Q: What does PBEsol give for tetragonal SrAgSeCl (P4/nmm) (remark: doubtful: two programs disagree under PBEsol)?
A: The polycrystalline Poisson's ratio ν (Hill average) is 0.307, the longitudinal sound velocity vl (polycrystalline) is 3.596 km/s, the speed of sound (shear waves, polycrystal) is 1.896 km/s and the elastic Debye temperature θD is 221.4 K.

Task: estimate the r²SCAN result for cubic Sc3SiC (Pm-3m).
Answer: polycrystalline Poisson's ratio ν (Hill average) 0.176, longitudinal sound velocity vl (polycrystalline) 8.439 km/s, speed of sound (shear waves, polycrystal) 5.293 km/s and elastic Debye temperature θD 671.5 K

Task: estimate the r²SCAN result for TiAuGa (F-43m).
Answer: polycrystalline Poisson's ratio ν (Hill average) 0.331, longitudinal sound velocity vl (polycrystalline) 4.593 km/s, speed of sound (shear waves, polycrystal) 2.311 km/s and elastic Debye temperature θD 291.9 K

Q: What does PBEsol give for WRh7 (Fm-3m)?
A: The polycrystalline Poisson's ratio ν (Hill average) is 0.258, the longitudinal sound velocity vl (polycrystalline) is 6.302 km/s, the speed of sound (shear waves, polycrystal) is 3.601 km/s and the elastic Debye temperature θD is 497.9 K.

Task: estimate the PBEsol result for half-Heusler TiIrSb.
Answer: polycrystalline Poisson's ratio ν (Hill average) 0.327, longitudinal sound velocity vl (polycrystalline) 4.999 km/s, speed of sound (shear waves, polycrystal) 2.536 km/s and elastic Debye temperature θD 317.3 K

Task: estimate the LDA result for cubic intermetallic LiAlSn (F-43m) (in the unit cell of LiAlGe).
Answer: polycrystalline Poisson's ratio ν (Hill average) 0.332, longitudinal sound velocity vl (polycrystalline) 5.834 km/s, speed of sound (shear waves, polycrystal) 2.928 km/s and elastic Debye temperature θD 378.6 K

Task: estimate the PBEsol result for MoRh2Zn (Pmmm).
Answer: polycrystalline Poisson's ratio ν (Hill average) 0.312, longitudinal sound velocity vl (polycrystalline) 5.893 km/s, speed of sound (shear waves, polycrystal) 3.078 km/s and elastic Debye temperature θD 427.1 K

Task: estimate the LDA result for Lu3Zr (Pm-3m).
Answer: polycrystalline Poisson's ratio ν (Hill average) 0.268, longitudinal sound velocity vl (polycrystalline) 3.281 km/s, speed of sound (shear waves, polycrystal) 1.848 km/s and elastic Debye temperature θD 211.1 K

Q: What does PBEsol give for cubic intermetallic Ti6ZnGa (Pm-3)?
A: The polycrystalline Poisson's ratio ν (Hill average) is 0.250, the longitudinal sound velocity vl (polycrystalline) is 6.318 km/s, the speed of sound (shear waves, polycrystal) is 3.650 km/s and the elastic Debye temperature θD is 483.1 K.

Q: What does HSE06 give for cubic intermetallic ScCuCoGa (F-43m)?
A: The polycrystalline Poisson's ratio ν (Hill average) is 0.368, the longitudinal sound velocity vl (polycrystalline) is 5.088 km/s, the speed of sound (shear waves, polycrystal) is 2.324 km/s and the elastic Debye temperature θD is 324.5 K.

Q: What does PBEsol give for rock-salt YAs?
A: The polycrystalline Poisson's ratio ν (Hill average) is 0.228, the longitudinal sound velocity vl (polycrystalline) is 5.218 km/s, the speed of sound (shear waves, polycrystal) is 3.098 km/s and the elastic Debye temperature θD is 355.3 K.

Task: estimate the r²SCAN result for cubic intermetallic MnPdNi4 (F-43m) (remark: doubtful).
Answer: polycrystalline Poisson's ratio ν (Hill average) 0.295, longitudinal sound velocity vl (polycrystalline) 5.703 km/s, speed of sound (shear waves, polycrystal) 3.074 km/s and elastic Debye temperature θD 445.7 K

Task: estimate the SOGGA result for cubic Ba2ScAsO6 (Fm-3m).
Answer: polycrystalline Poisson's ratio ν (Hill average) 0.233, longitudinal sound velocity vl (polycrystalline) 6.859 km/s, speed of sound (shear waves, polycrystal) 4.047 km/s and elastic Debye temperature θD 573.7 K

Task: estimate the PBEsol result for TaAgCu4 (F-43m).
Answer: polycrystalline Poisson's ratio ν (Hill average) 0.296, longitudinal sound velocity vl (polycrystalline) 5.115 km/s, speed of sound (shear waves, polycrystal) 2.751 km/s and elastic Debye temperature θD 389.0 K

Q: What does PET-OMAD-S (machine-learned potential) give for P-Ti3AlC?
A: The polycrystalline Poisson's ratio ν (Hill average) is 0.244, the longitudinal sound velocity vl (polycrystalline) is 7.965 km/s, the speed of sound (shear waves, polycrystal) is 4.636 km/s and the elastic Debye temperature θD is 632.5 K.
Measurements on it find a Poisson's ratio of 0.25 (powder).

Task: estimate the PBEsol result for cubic barium zirconium lead oxide (Ba4Zr3PbO12) (Im-3m).
Answer: polycrystalline Poisson's ratio ν (Hill average) 0.257, longitudinal sound velocity vl (polycrystalline) 6.290 km/s, speed of sound (shear waves, polycrystal) 3.597 km/s and elastic Debye temperature θD 484.4 K